Q: What does rev-vdW-DF2 give for Cu3Au-type TiPt3(111) surface (thickness t = 13.5 Å)?
A: The near-Fermi-level density of states (DOS, window half-width ≈ 0.2 eV) is 0.415 states/eV per atom.

Q: What does PET-OMAD-S+D3(BJ) (machine-learned potential) give for orthorhombic antimony triselenide in #62?
A: The heat of formation is -0.25 eV/atom.
Experimentally, it has a formation enthalpy of -127.6 kJ/mol, or -0.2645 eV/atom (orthorhombic, 298 K).

Q: What does AM05 give for tetragonal RuFe2Ni intermetallic in #123?
A: The near-Fermi-level density of states (DOS, window half-width ≈ 0.2 eV) is 1.752 states/eV per atom, the mean magnitude of the group velocity on the Fermi surface is 1.779 10⁵ m/s, the spin polarisation in the vicinity of the Fermi level is -24.08 % and the largest local magnetic moment (spin contribution) is 2.751 μ_B.

Q: What does PBE give for a neutral vacant aluminum site (VAl) in a sheet of aluminum nitride (32-atom cell, N-rich growth conditions)?
A: The E_form is 8.09 eV.

Q: What does r2SCAN give for cubic silver(I) oxide(111) surface in #224 (thickness t = 10.9 Å)?
A: The VBM depth below vacuum is 5.09 eV.

Task: estimate the MACE-MPA-0 (machine-learned potential) result for a neutral vacant zinc site (VZn) (next to 1 S and 3 Se) in trigonal ordered ZnS0.5Se0.5 in #156 (36-site supercell, all Δμ = 0 relative to the elemental phases).
Answer: E_form 2.73 eV

Q: What does MACE-MPA-0 (machine-learned potential) give for tetragonal Ni4FePt3 intermetallic in #139?
A: The heat of formation is -0.11 eV/atom.

Task: estimate the PET-OMat-S (machine-learned potential) result for Hg2GeSe4 in C2.
Answer: V/N 28.3 Å^3/atom
Measurements on Hg2GeSe4 (I-4) find a volume of 25.93 Å³/atom (diffraction).

Q: What does GFN1-xTB (tight binding) give for orthorhombic Si4CGe3 in #38?
A: The near-Fermi-level density of states (DOS, window half-width ≈ 0.4 eV) is 0.178 states/eV per atom.

Task: estimate the PET-OMat-S (machine-learned potential) result for Sn2Ge3Si3 in P3m1.
Answer: heat of formation 0.10 eV/atom

Q: What does PBE give for the (001) surface of Co3Cu2 in C2/m (7.9 Å film)?
A: The workfunction is 4.06 eV.

Q: What does PET-MAD-S 1.6 (machine-learned potential) give for tetragonal PbSn4 intermetallic in #119?
A: The V/N is 36.8 Å^3/atom.